Formula & Symmetry & System & Theory & Remark & Result & experiment \\
\hline
In$_{2}$SiGeO$_{7}$ & Cm, #8 & - & DFT (PBEsol) & - & Voigt–Reuss–Hill shear modulus 51.96 GPa; isotropic Young's modulus in the Voigt–Reuss–Hill (VRH) scheme 137.9 GPa; largest normal-mode wavenumber at the simulation cell's Brillouin-zone center 1061 cm-1; mixing energy relative to In$_{2}$Si$_{2}$O$_{7}$ and In$_{2}$Ge$_{2}$O$_{7}$ in the C2/m structure 3.881 meV/atom; ν (Hill average) 0.327; aggregate compressional wave velocity V$_{P}$ 6.141 km s⁻¹ & - \\
Sr3As2O8 & R-3m & - & HSEsol & - & calculated largest energy gap near the Fermi level 6.021 eV; calculated E$_{LUMO}$ − E$_{HOMO}$ 6.021 eV & - \\
CdZnSe2 & P3m1 & (11-20) surface, 4.2 Å film & PBE+D3(BJ) & - & ionization potential 6.1 eV & - \\
ε-Ag3Sn & Pmmn & (100) surface, 7.2 Å film & DFT-LDA & - & surface energy per unit area 0.9 J/m² & - \\
AgCuHgI$_{4}$ & P222, #16 & Ga$_{\mathrm{Hg}}$ defect, 1 out of 4 & HSE06 hybrid DFT & - & calculated largest energy gap near the Fermi level 0.952 eV; calculated E$_{LUMO}$ − E$_{HOMO}$ 0.250 eV; total magnetic moment per cell 1 Bohr magnetons; highest spin magnetic moment among all atomic sites 0.230 Bohr magnetons & - \\
Al3PAs2 & P3m1 & (11-20) surface, 7.9 Å film & DFT (PBEsol) & - & conduction band minimum below the vacuum level 4.4 eV & - \\
GeSiCSn & P3m1 & - & DFT (PBE) & - & lattice parameter along the a axis 3.748 Å; c-axis length 6.238 Å & - \\
Ga$_{2}$AlAs$_{3}$(11$\bar{2}$0) surface & P3m1, #156 & film thickness 10.2 Å & PBE+D3 & - & conduction band minimum below the vacuum level 4.2 eV & - \\
ZrPtGe$_{2}$(100) surface & Pmn2$_{1}$, #31 & film thickness 4.1 Å & PET-MAD-S 1.6 (machine-learned potential) & - & surface energy per unit area 1.2 J/m² & - \\
low cristobalite (silica) & - & (001) surface plane, film thickness 7.1 Å & DFT-LDA & doubtful: it includes the strain energy of another functional's geometry & surface energy per unit area 2.2 J/m² & SiO2 (amorphous): mean surface energy 0.27 J/m² (surface enthalpy) \\
NaLi$_{3}$TiSe$_{4}$ & P$\bar{4}$3m, #215 & - & MACE-MPA-0 (machine-learned potential) & - & V/N 27 A^3/atom & - \\
calcite-type gallium borate & R$\bar{3}$c, #167 & Ge$_{\mathrm{Ga}}$ defect, 1 out of 8 & DFT-LDA & doubtful: it includes the strain energy of another functional's geometry & substitution energy E$_{sub}$ 2.9 eV & - \\
CuInTe2 & P-4m2 & sheet, 3 layers & HSE06 hybrid DFT & - & calculated bandgap energy 1.1 eV & bulk CuInTe2 (I-42d): band gap 0.95 eV \\
InSbTeSe2 & - & sheet & r2SCAN meta-GGA & doubtful & conduction band minimum below the vacuum level 4.4 eV & - \\
Pb$_{2}$HfTiO$_{6}$ & Amm2, #38 & - & DFT (PBE) & - & V/N 14 A^3/atom & - \\
Pb5S4Te & C2/m & (010) surface, 6.5 Å film & DFT (PBE) & - & surface energy per unit area 0.5 J/m² & - \\